We ran DFT (PBE) on Pt2CuAl (space group I-4m2) and found that its energy of formation is -0.53 eV per atom.

When titanium dioxide (space group P6₃/mmc, No. 194) is calculated with rigid-ion Morse (force field), the volume is 23.3 Å³ per atom. Experimentally, TiO2 (P42/mnm) has a volume of 10.39 Å³/atom (diffraction).

When ordered Ta₀.₇₅Nb₀.₂₅Al₂ (space group P3m1, No. 156) is calculated with PET-OMat-S (machine-learned potential), the lowest optical phonon at the zone centre (negative if imaginary) is 88.67 cm⁻¹.

When Sc₃SbSe₃Te₃ (space group Pm, No. 6) is calculated with PBE+rVV10L, the hole mass (harmonic mean over directions) is 0.326 m_e.

When Ga8Te2Se5S (space group Pm) is calculated with MACE-MPA-0+D3(BJ) (machine-learned potential), the bulk modulus is 34 GPa.

When CrNbS₄ (space group P6̄m2, No. 187) (at a pressure of 6 GPa) is calculated with rVV10 (remark: doubtful), the lowest optical phonon at the zone centre (negative if imaginary) is 39.38 cm⁻¹.

When Cs₂AgGaCl₆ (space group P3̄m1, No. 164) (+2.4% [0001] uniaxial strain) is calculated with SCAN, the calculated smallest direct gap is 2.796 eV.

When PtNi₅ (space group Pmmm, No. 47) (-3% [001] uniaxial strain) is calculated with DFT (PBEsol), the density of states within about 0.2 eV of the Fermi level is 1.652 states/eV per atom, the spin polarisation near the Fermi level is -75.44 % and the largest spin moment on one atom is 0.685 μB.

When TiVSiGe (space group Pm) (+0.8% biaxial strain in the (010) plane) is calculated with DFT (PBEsol), the lattice constant a is 2.823 Å, the lattice constant b is 3.635 Å, the lattice constant c is 5.692 Å, the density is 5.821 g/cm³, the mean distance to the nearest neighbour is 2.506 Å and the shortest distance from Ge to its first shell of neighbours is 2.542 Å.

We ran PET-OMat-S (machine-learned potential) on ordered Cd₀.₂Zn₀.₈S (space group R3m, No. 160) (remark: without LO-TO splitting) and found that its top optical phonon is 332 cm⁻¹.

When Te₂MoO₉ (space group Cmmm, No. 65) is calculated with PW91, the energy of formation is -1.21 eV per atom.

When Ba₂TaRuO₆ (space group P4/mmm, No. 123) (-1% [100] uniaxial strain) is calculated with r2SCAN meta-GGA, the density of states within about 0.2 eV of the Fermi level is 0.200 states/eV per atom, the spin polarisation near the Fermi level is -79.35 %, the largest spin moment on one atom is 0.804 μB, the energy relative to the unstrained cell is 1.306 meV/atom and the uniaxial stress, positive in tension is -2.973 GPa.

We ran SCAN on strontium magnesium niobate (space group P3̄m1, No. 164) (+1% [112̄0] uniaxial strain) (remark: doubtful: it includes the strain energy of another functional's geometry) and found that its energy relative to the unstrained cell is 1.530 meV/atom.

We ran r2SCAN meta-GGA on Rb₂SiBrI₅ (space group I4mm, No. 107) and found that its energy of formation is -1.12 eV per atom.

We ran DFT (PBE) on TaMo (space group Pm-3m) and found that its elastic constant C44 is 64.89 GPa, its Poisson's ratio (Hill average) is 0.344, its longitudinal speed of sound in a polycrystal is 4.983 km/s, its transverse speed of sound in a polycrystal is 2.430 km/s and its elastic Debye temperature is 317.0 K.

When Cs2FCl (space group P4/mbm) is calculated with vdW-DF-C09, the elastic constant C13 is 12.25 GPa, the elastic constant C33 is 54.26 GPa, the elastic constant C44 is 10.09 GPa, the Poisson's ratio (Hill average) is 0.280, the longitudinal speed of sound in a polycrystal is 2.967 km/s and the transverse speed of sound in a polycrystal is 1.640 km/s.